First-principles data

At the GGA-PBEsol level, AgLi (Pm-3m) (same cell size and shape as ScAg) (remark: without LO-TO splitting) shows a highest phonon wavenumber at q = 0 (without LO–TO splitting) of 227 cm-1.
At the GGA-PBE level, WC-type niobium(III) nitride (remark: without LO-TO splitting) shows a highest phonon wavenumber at q = 0 (without LO–TO splitting) of 521 cm-1.
According to PET-MAD-S 1.6 (machine-learned potential), CuSbF4 (Cmmm) (remark: without LO-TO splitting) has a highest phonon wavenumber at q = 0 (without LO–TO splitting) of 413 cm-1.
At the PET-OMAD-S (machine-learned potential) level, In2AlP2Sb (Imm2) (+0.75% biaxial strain in the (100) plane) (remark: without LO-TO splitting) shows a highest phonon wavenumber at q = 0 (without LO–TO splitting) of 373 cm-1.
According to MACE-MPA-0 (machine-learned potential), GaAlN2 (P3m1) (remark: without LO-TO splitting) has a highest phonon wavenumber at q = 0 (without LO–TO splitting) of 698 cm-1.
According to Stillinger-Weber (force field), a 2D form of molybdenum(IV) selenide (uniaxially strained in-plane by -1.2%, normal to a shortest lattice vector) (remark: without LO-TO splitting) has a highest phonon wavenumber at q = 0 (without LO–TO splitting) of 403 cm-1.
According to PW91, diindium pentatelluride (I4/m) (remark: without LO-TO splitting) has a highest phonon wavenumber at q = 0 (without LO–TO splitting) of 188 cm-1.
According to PET-OMAD-S (machine-learned potential), Ge<sub>3</sub>C (P-4m2) (remark: without LO-TO splitting) has a highest phonon wavenumber at q = 0 (without LO–TO splitting) of 564 cm-1.
At the PET-OMAD-S (machine-learned potential) level, AuPS<sub>4</sub> (I-4) (remark: doubtful: it relaxed to a cell whose proportions differ from the given one's by over 8%; without LO-TO splitting) shows a highest phonon wavenumber at q = 0 (without LO–TO splitting) of 507 cm-1.
According to PBE+D3(BJ), LaB<sub>2</sub> (I4/mmm) (remark: without LO-TO splitting) has a highest phonon wavenumber at q = 0 (without LO–TO splitting) of 1091 cm-1.
Measurements on WSe2 (P63/mmc) at ambient pressure find a highest zone-centre phonon of 310 cm⁻¹ (resonant Raman scattering). According to rev-vdW-DF2, 2H-tungsten(IV) selenide (P6<sub>3</sub>/mmc) (6 GPa) (remark: without LO-TO splitting) has a highest phonon wavenumber at q = 0 (without LO–TO splitting) of 312 cm-1.
In experiments on unstrained BN (zinc blende, F-43m), the highest zone-centre phonon is 1055 cm⁻¹ (UV Raman). According to GGA-PBEsol, c-boron nitride (+3% (111) biaxial strain) (remark: without LO-TO splitting) has a highest phonon wavenumber at q = 0 (without LO–TO splitting) of 1043 cm-1.
At the GGA-PBEsol level, YSm (P6<sub>3</sub>/mmc) (remark: not the ground state; without LO-TO splitting) shows a highest phonon wavenumber at q = 0 (without LO–TO splitting) of 117 cm-1.
According to GGA-PBEsol, GeSiC<sub>2</sub> (P3m1) (remark: without LO-TO splitting) has a highest phonon wavenumber at q = 0 (without LO–TO splitting) of 798 cm-1.
Experiment gives CdS (F-43m) a highest zone-centre phonon of 246 cm⁻¹ (film, 4.1 nm, 100 K, in situ resonant Raman). At the AM05 level, rock-salt cadmium monosulfide (Fm-3m) (remark: without LO-TO splitting) shows a highest phonon wavenumber at q = 0 (without LO–TO splitting) of 135 cm-1.
According to MACE-MPA-0+D3(BJ) (machine-learned potential), SnSrTi2O6 (P4mm) (remark: doubtful: it relaxed to a cell whose proportions differ from the given one's by over 8%; without LO-TO splitting) has a highest phonon wavenumber at q = 0 (without LO–TO splitting) of 835 cm-1.